La2 Si1 Zn1 (Amm2, #38)
functional: PET-OMAD-S (machine-learned potential)
V/N: 25.5 Å^3/atom

IrRh2Al3 (P4/mmm)
functional: PET-OMAD-S (machine-learned potential)
remark: without LO-TO splitting
ω_max(Γ): 391 cm⁻¹

Cd4 Hg1 S4 Se1 (R3m, #160)
functional: LMBJ
calculated band gap: 1.37 eV

Ga1 N1 (R3m, #160), biaxially strained by +1.6% in the (0001) plane
functional: r2SCAN+D4
remark: without LO-TO splitting
ω_max(Γ): 719 cm⁻¹
measured: unstrained Ga1 N1 (F-43m): highest zone-centre phonon = 552 cm⁻¹

Au1 Cd1 Ga1 La1 (F-43m, #216)
functional: SCAN
remark: doubtful
average Fermi velocity: 9.076 10⁵ m/s

GeGaSbSe (P3m1)
functional: rev-vdW-DF2
incompressibility: 30 GPa

H6 Li2 Mg1 Zn1 (R3, #146), at 3 GPa
functional: r2SCANh
calculated band gap: 3.77 eV

As1 Ga1 In2 Sb2 (P3m1, #156), biaxially strained by +0.75% in the (0001) plane
functional: r²SCAN
lowest zone-center optical phonon frequency (negative if imaginary): 25.76 cm⁻¹